Calculated properties

compound; symmetry; functional; volume [Å³/atom]; experimental value
RuO2; C2/m; r2SCAN; 11.2; RuO2 (P42/mnm): volume = 10.46 Å³/atom (diffraction)
SrNiPdGa5; Imm2, orthorhombic; r2SCAN; 18.0; -